DFT results

compound, space group, case, theory, remark, computed band-gap energy [eV], experiment
Nb3Au, P4/mmm, "(110) facet, slab thickness = 7.1 Å", HSE06, -, 0.00, "bulk Nb3Au (phase not stated): band gap = 0 eV (a metal, no gap)"
MgCd2SSe2, Immm, "(100) facet, slab thickness = 7.8 Å", BLYP, -, 0.49, -
ZrCuGa, F-43m, "(110) facet, slab thickness = 10.5 Å", PBEsol, -, 0.00, -
SiGe, Pmma, "(100) facet, film thickness: 7.8 Å, termination: H", vdW-DF-cx, -, 1.13, "Si0.5Ge0.5 (alloy, amorphous): optical gap = 1.43 eV (film, hydrogenated a-Si,Ge:H, about 50 at.% Ge, magnetron sputtered, Tauc plot)"
CaPd2GeSi, I4mm, -, HSE06, -, 0.00, -
MgAg2Zn, Fm-3m, -, HSE06, -, 0.00, -
Hf3TiN4Se2, Cm, -, PBEsol, -, 0.15, -
NdTe3, Cmcm, -, LDA+U, -, 0.00, -
YRh2As2, P4/nmm, "(100) facet, slab thickness = 4.2 Å", r2SCAN+SOC, -, 0.00, -
Pd3AuSn2Sb6, R-3, "(0001) facet, slab thickness = 11.3 Å", r²SCAN, -, 0.00, -
K2NaNbO4, I-4, "(100) facet, slab thickness = 5.7 Å", HSE06, -, 4.99, -
WMo3Ru4, P-6m2, -, PBEsol, -, 0.00, -
Mg3RuPd2In3, P-62m, -, r²SCAN, -, 0.00, -
PtCu2Al, F-43m, "(110) surface, 8.4 Å film", r²SCAN, -, 0.00, -
AlB2, P6/mmm, "(10-11) surface, 6.1 Å film", PBEsol, -, 0.00, -
YTaN2O, Pmc21, "(110) surface, 9.4 Å film", HSEsol, -, 3.52, "bulk YTaN2O (alloy, Pnma): band gap = 2.1 eV (diffuse reflectance)"
Al3GaS4Se2, Cm, -, DSH, -, 4.36, -
wurtzite CdTe, P63mc, "(10-10) facet, slab thickness = 11.9 Å", PBE0@PBE, -, 2.59, "CdTe (P63mc): band gap = 1.47 eV (film, UV-Vis absorption)"
Sn2Ge2Si9C, Cm, -, r2SCAN+rVV10+SOC, -, 0.00, -
Hf2PdSi2, Immm, "(100) facet, slab thickness = 5.7 Å", r²SCAN, -, 0.00, -
Cd3Zn2S2Te3, Imm2, "(100) facet, slab thickness = 4.3 Å", HSE06, -, 2.16, -
Ru2Ni3Al5, Cmmm, "(100) facet, slab thickness = 4.1 Å", HISS, -, 0.00, -
CrRu3, Imm2, "(100) surface, 6.7 Å film", PBEsol, doubtful, 0.00, -
BaFeN3, C2/m, -, PBEsol, -, 0.00, -